Within DFT (PBE), a two-dimensional crystal of zirconium lead sulfide (ZrPb3S8) (constrained to the ZrSn3S8 lattice) is found to have an ionization potential of 6.45 eV.

Within PET-OMAD-S (machine-learned potential), gallium indium arsenide (Ga5InAs6) (No. 25) is found to have a ΔHf of -0.28 eV/atom.

PtSi (P63mc) was studied in DFT (r2SCAN) (remark: doubtful: it includes the strain energy of another functional's geometry), where its ΔHf equals -0.41 eV/atom. Measurements on PtSi (Pnma) find a formation enthalpy of -120 kJ/mol (298.15 K).

Fe2CoAu (P4/mmm) (-4.5% biaxial strain in the (110) plane) was studied in DFT (PBEsol), where its density of electronic states g(E) within roughly 0.2 eV on either side of the Fermi level equals 0.887 states/eV per atom, its average band velocity magnitude at EF equals 2.918 10⁵ m/s, its spin polarization P close to the Fermi level equals -62.32 % and its highest spin moment of any atom equals 2.612 Bohr magnetons.

intermetallic Ag3Al (No. 139) was studied in DFT (PBE), where its density of electronic states g(E) within roughly 0.2 eV on either side of the Fermi level equals 0.323 states/eV per atom and its average band velocity magnitude at EF equals 10.54 10⁵ m/s.

Within DFT (PBE), beta-trisilicon tetranitride is found to have a cell volume per atom of 10.6 A^3/atom. In experiments on it, the volume is 10.40 Å³/atom (295 K, diffraction).

ordered InSe0.5S0.5 (No. 187) was studied in PBE+D3(BJ), where its theoretical density equals 5.089 g/cm^3, its mean nearest-neighbour (NN) spacing equals 2.595 Å, its a-axis lattice constant equals 3.952 Å, its c equals 16.44 Å and its mean distance d_avg of the 4 nearest atoms from the In site equals 2.644 Å.

Within GFN1-xTB (tight binding), CaF2-type cobalt disilicide (-2.25% equibiaxial strain in (110)) (remark: without LO-TO splitting) is found to have a highest optical phonon frequency at Γ of 371 cm^-1.